| Crystal | Space group | Case | Functional | Result | experiment |
|---|---|---|---|---|---|
| lithium yttrium silver phosphide Li7Y3Ag2P6 | P31m | - | r²SCAN+rVV10 | energy of formation -1.03 eV per atom | - |
| magnesium nickel oxide MgNiO2 | I41/amd | - | r²SCAN+U | volume 9.2 Å³ per atom | - |
| intermetallic LuIr2 | R-3m | - | DFT (PBE) | shear modulus 84 GPa; Young's modulus 222 GPa | - |
| LiYGe | Pnma | no spin | HSE06 hybrid DFT | computed band gap 0.00 eV | - |
| intermetallic Zr6CuAl | Fm-3m | - | DFT (PBEsol) | computed band gap 0.00 eV | - |
| silver vanadium fluoride Ag7V2F9 | P1 | - | r2SCAN meta-GGA | net moment 0.00 μB per atom | - |
| cadmium iron sulfide CdFe2S4 | P-421m | - | r2SCAN meta-GGA | computed band gap 0.54 eV | - |
| InSbO4 | Cmmm | - | AFQMC on cohesion (with the RPA's size correction) | cohesive energy by AFQMC 4.42 eV per atom; share of the cohesive energy that comes from correlation 50 % | - |
| calcium nickel tungsten oxide Ca2NiWO6 | P21/c | - | r2SCAN meta-GGA | computed least direct gap 2.65 eV | - |
| ZnFe3O6 | P1 | - | r²SCAN+U | energy of formation -1.54 eV per atom | - |
| EuAc3O4Se2 | P3m1 | - | the free ion's multiplets | free f ion's effective moment at 300 K 3.1 μB | - |
| monoclinic KClO3 | P21/m | - | HSE06 hybrid DFT | computed band gap 7.35 eV | band gap = 8.0 eV (reflection and photoemission yield spectra) |
| Na2Ca2ThO5 | C2/m | - | r2SCAN meta-GGA | electronic permittivity 3.42; lowest optical vibration at Γ 61 cm⁻¹; highest vibration at Γ, with the longitudinal shift 630 cm⁻¹ | - |
| sodium manganese oxide NaMn3O6 | C2/m | - | r²SCAN+U | net moment 0.00 μB per atom | - |
| distorted infinite-layer CaFeO2 | - | - | r²SCAN linear response | magnon bandwidth by linear response 79 meV; Curie-Weiss temperature by linear response -529 K; magnon speed by linear response 30.6 km/s | - |
| CeCo2Si2 | I4/mmm | - | r2SCAN meta-GGA | largest atomic moment 0.71 μB; magnetisation 0.06 T; size of the spin polarisation at Fermi level 15 % | - |
| Cs2CuCoS2Cl | I-4m2 | - | r2SCAN meta-GGA | net moment 0.00 μB per atom | - |
| ordered Sc0.5Al0.5N | P3m1 | - | HSE06 hybrid DFT | volume 11.2 Å³ per atom | - |
| potassium barium arsenide KBaAs | P63/mmc | - | r²SCAN+rVV10 | density 4.25 g/cm³; energy above competing phases -55 meV/atom; cohesive energy 3.09 eV/atom | - |
| calcium lanthanum zirconium oxide CaLa2ZrO6 | P21/c | - | r2SCAN meta-GGA | density 5.75 g/cm³; energy above competing phases -1 meV/atom; cohesive energy 6.92 eV/atom | - |
| thorium iron aluminum germanide Th2FeAl4Ge2 | I4/mmm | - | r2SCAN meta-GGA | energy of formation -0.51 eV per atom | - |
| chromium(VI) oxide (CrO3) | R3 | - | r²SCAN+rVV10 | net moment 0.00 μB per atom | - |
| magnesium metasilicate (MgSiO3) | Pnma | - | DFT (PBE) | energy of formation -2.58 eV per atom | formation enthalpy = -1445.1 kJ/mol, or -2.9955 eV/atom (perovskite (orthorhombic), 298 K) |
| AlHTe | Pca21 | - | HSE06 hybrid DFT | energy of formation -0.31 eV per atom | - |